## ZrAl3C3 (space group No. 194)
r²SCAN+rVV10 results
calculated bandgap: 0.0 eV

## rock salt KCl (space group No. 225)
r²SCAN+rVV10 results
shear modulus G: 11 GPa
tensile modulus: 28 GPa
lab value: shear modulus 9.4 GPa (295 K, Voigt-Reuss-Hill average of measured elastic constants), Young's modulus 24 GPa (single crystal, 298 K, forged)

## CaZrPt (space group No. 216)
DFT-r2SCAN results
minimum ħω_p over polarizations: 4.17 eV
flat-surface solar absorptance: 46 %
plasmonic quality factor −ε1/ε2 at 633 nm: 0.58
optical reflectivity at a wavelength of 633 nm: 62 %
light transmittance τv of a layer of thickness 10 nm under daylight illumination: 40 %

## Ca2MnZnSb2F2 (space group No. 160)
DFT-r2SCAN results
remark: or more
maximum eigenvalue of the hole effective-mass tensor: 50 m_e

## GaNbO4 (space group C2/m)
r²SCAN with independent particles and HSE06's gap, at 589 nm results
birefringence Δn at 589 nm for a photon energy below the direct gap: 0.074
refractive index at 589 nm (for photon energies below the direct gap): 2.06

## K2NiSe2 (space group Immm)
r²SCAN+rVV10 results
E_form: -1.0 eV atom⁻¹

## RbHfF5 (space group No. 62)
DFT-r2SCAN results
E_form: -3.8 eV atom⁻¹

## Rb4Bi2O5 (space group P21/m)
r²SCAN+rVV10 results
pressure dependence of the mean index of refraction d⟨n⟩/dP: 22.50 10⁻³ per GPa
maximum acousto-optical figure of merit n⁶p²/(ρv³) for longitudinal sound waves: 37.8 10⁻¹⁵ s³/kg
largest Brillouin scattering figure of merit n⁷p²/ρv: 322.8 10⁻⁹ m² s/kg

## SrLaSn2As (space group P21/m)
HSE06 with spin-orbit coupling results
HSE06+SOC band gap: 0.00 eV
signed inversion gap at the HSE06 level (positive if normal, negative if inverted): -0.11 eV
topological energy gap from the HSE06 hybrid functional: 0.00 eV

## Li3H2F (space group Immm)
r²SCAN+rVV10 results
atomic volume: 8 Å³ per atom

## LiW2N4H3 (space group Pm)
HSE06 with spin-orbit coupling results
spin splitting at the bottom of the conduction band with the HSE06 hybrid functional: 40 meV
HSE06+SOC band gap: 1.84 eV
HSE06 share of the spin texture along one axis near the VBM: 55 %
spin splitting at the top of the valence band with the HSE06 hybrid functional: 1 meV
HSE06 valence-band-edge Rashba constant: 0.07 eV Å
difference between the minimum direct gap and the fundamental gap (HSE06+SOC): 0.66 eV

## BaCuScSe3 (space group No. 63)
an optimally tuned hybrid (PBE-based, with a spin-orbit correction) results
calculated difference between the minimum direct gap and the fundamental gap with the optimally tuned hybrid functional: 0.32 eV